- α-cristobalite-like carbon dioxide (001) surface, slab thickness = 16.9 Å: MACE-MPA-0 (machine-learned potential) surface energy -0.42 J/m2
- trigonal InAlP2 (11-20) surface [P3m1, no. 156], slab thickness = 6.0 Å: DFT (PBEsol) computed smallest direct gap 1.350 eV [measured: Al0.5In0.5P (alloy, F-43m): smallest direct gap = 2.69 eV (film, 5 K)]
- ilmenite-type sodium niobate [R-3, no. 148]: DFT (r2SCAN) (remark: doubtful: it includes the strain energy of another functional's geometry) formation energy -2.74 eV/atom [measured: NaNbO3 (rhombic, Pbcm): formation enthalpy = -1325 kJ/mol (298 K)]
- BiSb3Se4Te2, sheet: DFT (LDA) (remark: doubtful) electron affinity 4.97 eV
- L12 tantalum trialuminide, Au on the Al site, 1 out of 24: DFT (PBE) lattice constant a 4.003 Å, mean distance from the doped site to its 12 nearest neighbours 2.849 Å, change in volume per atom 0.228 %
- monoclinic Mo2S3Se [Pm, no. 6]: PET-OMat-S+D3(BJ) (machine-learned potential) formation energy -0.93 eV/atom
- TaNbC2 [P4/mmm], (110) surface, 8.9 Å film: optB88-vdW density of states within about 0.2 eV of the Fermi level 0.422 states/eV per atom
- trigonal CoAg3Al6 [P3m1, no. 156], Ge on the Al site (next to 1 Co), 1 out of 18: optB88-vdW (remark: doubtful: it includes the strain energy of another functional's geometry) substitution energy 0.95 eV
- tetragonal CuSnS2 [P4mm, no. 99], sheet, 2-layer-thick film: rev-vdW-DF2 (remark: doubtful) work function 5.67 eV
- tetragonal TaNbW3 (110) surface [I4mm, no. 107], slab thickness = 4.6 Å: MACE-MPA-0 (machine-learned potential) surface energy 2.83 J/m2
- monoclinic SnSSe [Pm, no. 6]: GLLB-SC electron effective mass 0.59 m_e
- orthorhombic GeSiO4 [Cmmm, no. 65], neutral vacancy on the Ge sublattice, 24-atom host supercell: DFT (PBE) (remark: doubtful: the moment doesn't fit the electron count, so bands are partly filled on this k-mesh) computed widest gap near the Fermi level 3.109 eV, computed gap between filled and empty levels 0.000 eV
- hexagonal MoVS4 [P-6m2, no. 187], Fe on the vanadium site, 1 out of 4: PBE+D3(BJ) density of states within about 0.4 eV of the Fermi level 0.157 states/eV per atom, spin polarisation near the Fermi level -4.20 %, net spin moment of the cell 0.338 μB, largest spin moment on one atom 0.131 μB
- rhombohedral MgCdS2 (11-20) surface [R3m, no. 160], slab thickness = 4.1 Å: HSE06@PBE computed smallest direct gap 3.783 eV
- tetragonal Cd2SSe (110) surface [P4/mmm, no. 123], slab thickness = 11.0 Å: DFT (r2SCAN) ionization potential 5.40 eV
- orthorhombic Zr2SiGe (100) surface [Pmn2_1, no. 31], slab thickness = 5.7 Å: DFT (PBEsol) computed band gap 0.00 eV
- trigonal arsenic triiodide (AsI3) [P-31m, no. 162], sheet, 2-layer-thick film: DFT (LDA) ionization potential 6.30 eV
- indium phosphide (InP): hybrid DFT (HSE06) computed band gap 1.22 eV [measured: band gap = 1.35 eV (cubic (-43m))]
- AlN [F-43m]: DFT (PBE) highest zone-centre vibration of the computed cell 696.0 cm⁻¹
- rhombohedral Mg2TiGeO6 [R3, no. 146]: rigid-ion Morse (force field) volume 10.1 Å³/atom
- bcc tantalum (110) surface, slab thickness = 7.0 Å: DFT (PBEsol) density of states within about 0.2 eV of the Fermi level 1.260 states/eV per atom
- rhombohedral Al2PAs [R3m, no. 160], neutral Li interstitial, 28-atom supercell, elemental reference states: PET-OMat-S+D3(BJ) (machine-learned potential) formation energy -0.45 eV
- InGaSb2 [Cm], (010) surface, 11.6 Å film: DFT (PBE) (remark: doubtful) density of states within about 0.2 eV of the Fermi level 0.372 states/eV per atom
- cubic Ag3NbS4 [P-43m, no. 215]: DFT (LDA) formation energy -0.52 eV/atom
- tetragonal YCo2B2 [I4/mmm, no. 139]: DFT (PBE) density of states within about 0.4 eV of the Fermi level 0.382 states/eV per atom
- cubic indium (In) [Im-3m, no. 229], (111) surface, slab thickness = 5.5 Å: r²SCAN+SOC surface energy 0.33 J/m2 [measured: In (I4/mmm): mean surface energy = 0.6 J/m²]
- NbWO4 [Cmmm], (100) surface, 3.5 Å film: DFT (r2SCAN) density of states within about 0.2 eV of the Fermi level 0.544 states/eV per atom
- monoclinic BiSbSeTe2 [P2/m, no. 10], sheet, 2-layer-thick film: MS2 electron affinity 4.49 eV
- cubic Ca4Te3Se [Pm-3m, no. 221], Sb on the Se site, 1 out of 4: DFT (PBEsol) substitution energy 2.89 eV
- PtZnGa2Al2 [R3m]: DFT (PBEsol) density of states within about 0.4 eV of the Fermi level 0.333 states/eV per atom
- ScIn3Ga4N8 [P1]: PET-MAD-S 1.6 (machine-learned potential) formation energy -0.56 eV/atom
- TiZr, (100) film, about 8 Å thick ({11-20} on the underlying hexagonal axes), with Nb for the outermost Ti: rSCAN computed band gap 0.00 eV